First-principles data

With HSE06+D3, we obtain for LiAuS in Fddd a calculated Eg^dir of 1.78 eV, a crystallographic density Dx of 7.39 g cm⁻³ and a formation energy ΔEcp relative to the most competing phases of 4 meV/atom.
With HSE06, we obtain for KTl2AlF6 in Fm-3m a calculated Eg^dir of 5.89 eV, a crystallographic density Dx of 5.81 g cm⁻³ and a formation energy ΔEcp relative to the most competing phases of -4 meV/atom.
Calculations on Li2CuO2 (dilithium cuprate) in Immm with r²SCAN yield a calculated Eg^dir of 1.81 eV.
Calculations on KCd(CO3)F in P-6c2 with r²SCAN yield a calculated Eg^dir of 3.70 eV. In experiments on KCd(CO3)F (P-6m2), the optical gap is 5.11 eV (powder, diffuse reflectance).
Calculations on ordered CdTe0.5Se0.5 in R3m with HSE06 yield a calculated Eg^dir of 1.03 eV.
Calculations on Rb3Au3As2 in R-3m with HSE06 yield a calculated Eg^dir of 1.84 eV.
Calculations on LiBaInSb2 in I-4m2 with HSEsol yield a calculated Eg^dir of 0.46 eV, a crystallographic density Dx of 5.75 g cm⁻³ and a formation energy ΔEcp relative to the most competing phases of -19 meV/atom.
Calculations on KPd2Te3 in R-3m with HSE06 yield a calculated Eg^dir of 0.54 eV.
With HSE06, we obtain for Rb2TiI6 in Fm-3m a calculated Eg^dir of 1.74 eV.
Calculations on FeAsO4 (iron(III) arsenate) in I4_1md with r2SCAN+U yield a calculated Eg^dir of 1.36 eV.
Calculations on NaSr2ScSe4 in Cmmm with HSE06 yield a calculated Eg^dir of 2.59 eV.
Calculations on YScF6 in Fm-3m with HSE06 yield a calculated Eg^dir of 9.37 eV.